DFT results

We ran PBEsol on V2MoO8 (Cmm2) (+2% (010) biaxial strain) and found that its hole effective mass mh* harmonically averaged over directions is 1.990 m₀, its ΔE vs. the undeformed cell is 5.288 meV atom⁻¹ and its average in-plane stress (σxx + σyy)/2 (tensile > 0) is 3.442 GPa.
We ran PBEsol on FePd4Si2 (R-3m) and found that its volume is 14.0 Å^3/atom.
We ran PBEsol on Rb2HgSnSe4 (I-42m) and found that its ε(0) is 10.5.
We ran MS-PBEl on Nb2VAu2 (I4/mmm) and found that its ΔHf is -0.20 eV per atom.
We ran LDA on HgGaF5 (Immm) and found that its hole effective mass mh* harmonically averaged over directions is 1.534 m₀.
When CrRh4NiGa2 (P4/mmm) is calculated with WC, the magnetic moment is 0.42 μB per atom.
Experiment gives Na3SbSe4 (I-43m) a = 7.501 Å (cubic, synchrotron powder XRD). We ran PBEsol on cubic Na3SbSe4 (I-43m) and found that its D_calc is 4.133 g/cm^3, its mean nearest-neighbour distance is 2.708 Å, its lattice parameter along the a axis is 7.412 Å and its avg. 1NN shell distance (Se site) is 2.505 Å.
When C6H12N3OP (R3m) (at a pressure of 8 GPa) is calculated with HSE06+D3, the computed direct band gap is 5.644 eV and the hole effective mass mh* harmonically averaged over directions is 1.780 m₀.
We ran r²SCAN on Ti3AuIn2 (P4/mmm) (-1.5% (001) biaxial strain) and found that its relative change in the (001) interplanar spacing is 1.696 %.
When MgZn3Se2Te2 (Cmmm) is calculated with BEEF-vdW, the near-Fermi-level density of states (DOS, window half-width ≈ 0.2 eV) is 0.325 states/eV per atom.
When Sc2FeRu3C2P2 (Cm) (-0.8% (100) biaxial strain) is calculated with r²SCAN, the volume is 13.1 Å^3/atom.
When Ni6ZnGe (P-6m2) is calculated with MACE-MPA-0 (machine-learned potential), the ΔHf is -0.19 eV per atom.
When SrMgAg4Sn2 (R-3m) is calculated with PBEsol, the computed E_gap is 0.00 eV.
We ran LDA on Hf2FePdP2 (P-4m2) and found that its volume is 15.8 Å^3/atom.
We ran r²SCAN on NbCo3 (R-3m) and found that its lattice parameter along the a axis is 5.110 Å, its c is 18.58 Å, its D_calc is 9.595 g/cm^3 and its mean nearest-neighbour distance is 2.466 Å.
We ran HSE06@PBE on ordered GaSe0.5S0.5 (R3m) and found that its computed direct band gap is 2.072 eV.
We ran LDA on Ba2CaSeO6 (Fm-3m) and found that its isotropic shear modulus μ (Hill approximation) is 84.76 GPa, its aggregate Young's modulus Y (VRH) is 209.5 GPa, its stiffness matrix element C11 is 260.1 GPa, its stiffness matrix element C12 is 68.22 GPa and its stiffness matrix element C44 is 78.05 GPa.
When Cu2CdPbS3Te (Cm) is calculated with HISS, the volume is 23.9 Å^3/atom.
When Ta3Ag (Cmmm) (at a pressure of 8 GPa) is calculated with optB88-vdW, the near-Fermi-level density of states (DOS, window half-width ≈ 0.2 eV) is 0.760 states/eV per atom and the Fermi velocity averaged over the Fermi surface is 4.231 10⁵ m/s.
When CaYPTe (R3m) is calculated with SevenNet-0 (machine-learned potential), the isotropic shear modulus μ (Hill approximation) is 28.71 GPa, the aggregate Young's modulus Y (VRH) is 73.09 GPa, the stiffness matrix element C11 is 92.23 GPa, the stiffness matrix element C12 is 33.36 GPa, the stiffness matrix element C13 is 36.74 GPa and the stiffness matrix element C33 is 85.11 GPa.
We ran PBEsol on Ti6NbAl5 (P2/m) (at a pressure of 4 GPa) and found that its volume is 15.5 Å^3/atom.
When Sr2Au6In (Fm-3m) is calculated with BLYP (remark: doubtful), the near-Fermi-level density of states (DOS, window half-width ≈ 0.2 eV) is 0.242 states/eV per atom.
When Ta4SnC2Te (P-6m2) is calculated with r²SCAN, the D_calc is 12.82 g/cm^3, the mean nearest-neighbour distance is 2.395 Å, the lattice parameter along the a axis is 3.386 Å, the c is 12.97 Å and the average of the 6 shortest interatomic distances from the Te site is 2.921 Å.
We ran r²SCAN on Ta2Ir5Co (Amm2) (+1% biaxial strain in the (001) plane) and found that its longest Co–X distance (X = first-shell neighbor) is 2.797 Å and its relative change in the (001) interplanar spacing is -0.660 %.
When CoPdSi (P63/mmc) is calculated with PBEsol, the near-Fermi-level density of states (DOS, window half-width ≈ 0.2 eV) is 0.607 states/eV per atom.
We ran PET-OMAD-S (machine-learned potential) on gallium antimonide (-1.6% (001) biaxial strain) and found that its volume is 28.1 Å^3/atom.
When GeHfO3 (Pm-3m) (at a pressure of 6 GPa) is calculated with r²SCAN (remark: doubtful), the hole effective mass mh* harmonically averaged over directions is 1.625 m₀.
We ran rev-vdW-DF2 on Pb2Bi2S5 (P-3m1) (P-3m1 ordering, 0% unlike pairs) and found that its computed E_gap is 0.00 eV.
Measurements on Ba2PdO2F2 (I4/mmm) find a volume of 17.19 Å³/atom (diffraction). We ran PBEsol on Ba2PdO2F2 (I4/mmm) and found that its volume is 17.0 Å^3/atom.
We ran AM05 on SrZrBiSbO8 (Cm) and found that its hole effective mass mh* harmonically averaged over directions is 2.669 m₀.
When TiPt4Cu (F-43m) (in the TiCo4Cu lattice) is calculated with PBEsol, the mean nearest-neighbour distance is 2.428 Å and the average of the 6 shortest interatomic distances from the Pt site is 2.299 Å.
We ran r²SCAN on Al3B4P5As2 (Imm2) (-1.5% (010) biaxial strain) and found that its longest Al–X distance (X = first-shell neighbor) is 2.359 Å and its relative change in the (010) interplanar spacing is 0.802 %.